{"formula": "tetragonal Cu4Zn2Ca", "sg": "I4/mmm, tetragonal", "xc": "PET-OMAD-S (machine-learned potential)", "Hill shear modulus [GPa]": 36.65, "Hill Young's modulus EH [GPa]": 97.15, "c11 [GPa]": 143.3, "c12 [GPa]": 81.62, "c13 [GPa]": 51.37, "c33 [GPa]": 178.6}
{"formula": "tetragonal rutile tin dioxide", "case": "-3% axial strain in the [110] direction", "xc": "DFT-r2SCAN", "wavenumber of the lowest-lying optical phonon at the Brillouin zone centre (negative if imaginary) [1/cm]": 96.60, "directionally averaged lattice thermal conductivity κL at 300 K [W/m·K]": 42.87, "κL perpendicular to c at 300 K [W/m·K]": 37.83, "κL along the c axis at 300 K [W/m·K]": 52.95, "average lattice thermal conductivity of the isotopically pure crystal at 300 K [W/m·K]": 45.10, "experiment": "unstrained SnO2 (P42/mnm): thermal conductivity = 30.3 W/(m K) (ceramic, 311 K, 98% SnO2, bulk density 6.62 g/cm3), thermal conductivity = 98 W/(m K) (along c, 300 K); unstrained SnO2 (rutile, P42/mnm): thermal conductivity = 55 W/(m K) (in the basal plane)"}
{"formula": "rhombohedral Bi2PbS4", "sg": "R-3m, rhombohedral", "case": "at the lattice parameters of CaBi2S4", "xc": "rVV10", "wavenumber of the lowest-lying optical phonon at the Brillouin zone centre (negative if imaginary) [1/cm]": 34.28}
{"formula": "rhombohedral Sn3Si5", "sg": "R3m, rhombohedral", "xc": "DFT-HSE06", "formation energy per atom [eV atom⁻¹]": 0.21}